First-principles data

| compound | symmetry | system | method | remark | result | experiment |
|---|---|---|---|---|---|---|
| CaZr(BO3)2 | R-3 | - | r²SCAN | - | computed E$_g$ 5.05 eV | - |
| Fe3CrV4O16 | P2/m | - | r2SCAN+U | - | V/N 11.8 Å³ per atom | - |
| Hf3ZrC4 | Pm-3m | - | r²SCAN | - | V/N 12.6 Å³ per atom | - |
| ordered Ga$_{0.125}$Al$_{0.875}$V$_3$O$_9$ | P$\bar{1}$ | - | r²SCAN | - | V/N 14.6 Å³ per atom | - |
| Cu$_2$Au$_3$ | I4/mmm | - | the RPA on formation and cohesion (on r2SCAN's orbitals) | - | RPA formation energy -0.07 eV/atom; RPA atomization energy per atom 3.35 eV/atom | - |
| BiSbS$_3$ | Pnma | (301) surface plane | r2SCAN+rVV10 | perhaps lowered by a distortion | surface energy γ 0.33 J/m2 | - |
| layered perovskite La$_2$Ti$_2$O$_7$ | P2$_1$ | - | r2SCAN+rVV10 | - | crystallographic density D$_x$ 5.82 g/cm³; energy relative to competing phases -23 meV per atom; cohesive energy E$_c$ 7.18 eV/atom | density 5.78 g/cm³ (monoclinic layered perovskite, theoretical density from unit cell) |
| GdTaSi | P4/nmm | - | r²SCAN | - | average energy of a set of vacancies 3.09 eV | - |
| CdAlSbTe | Pmn2$_1$ | (010) surface plane, slab: large | the study of adsorption in HSE06+D4 (starting from r2SCAN+rVV10's structures) | at this coverage | HSE06+D4 adsorption energy of hydrogen 1.65 eV | - |
| Ca$_2$Ni$_7$AlP$_3$ | I$\bar{4}$m2 | - | r²SCAN | - | crystallographic density D$_x$ 5.70 g/cm³; energy relative to competing phases 12 meV per atom; cohesive energy E$_c$ 4.64 eV/atom; density of states at the Fermi level 0.48 per eV per atom | - |
| LuAlO$_3$ | P6$_3$cm | - | r2SCAN+U ΔSCF, scaled to measurement | - | estimated energy of the first Ce³⁺ 4f–5d absorption band 2.88 eV | - |
| LuPt$_2$Si$_2$ | I4/mmm | - | r²SCAN | - | net spin moment 0.00 μB/atom | - |
| Ba3ZrNb2O9 | P63/mmc | (0001) surface, slab: large | the study of adsorption in HSE06+D4 (starting from r2SCAN's structures) | - | adsorption energy E$_{ads}$ of CO calculated using HSE06 with the D4 dispersion correction -1.18 eV | - |
| Cr2Mn3Ga | P-3m1 | - | r²SCAN | - | maximum atomic magnetic moment μ$_{max}$ 3.71 μ_B; magnetisation μ$_{0M}$ 0.64 T; absolute DOS spin polarization at E$_F$ 19 % | - |
| NiRhSb6 | C2/m | - | r2SCAN, for its lowest face | - | surface energy γ 0.64 J/m2; Φ 4.71 eV | - |
| Ba$_2$ZnS$_3$ | Pnma | - | HSE | - | computed E$_g$ 2.95 eV | band gap 3.18 eV (powder, optical absorption spectrum) |